DFT results

YSc6AlN8 (Pmm2) by DFT (PBE) -> volume per atom 12 Å³ per atom
ordered Mg0.5Zn0.5O (Pmn21), uniaxial strain ∥ [001]: -1.5% by PBE+D3(BJ) -> computed band gap E_g 1.8 eV; vs experimental value: Mg0.5Zn0.5O (alloy, P63mc): band gap = 4.5 eV (film)
rock-salt SrS, uniaxial strain ∥ [001]: +1% by r2SCAN meta-GGA -> computed band gap E_g 2.9 eV; vs experimental value: unstrained SrS (Fm-3m): band gap = 4.32 eV (an indirect gap, at an unstated temperature)
BaSrHf2O6 (P4/mmm), uniaxial strain ∥ [100]: -0.8% by DFT (PBEsol) -> computed band gap E_g 3.6 eV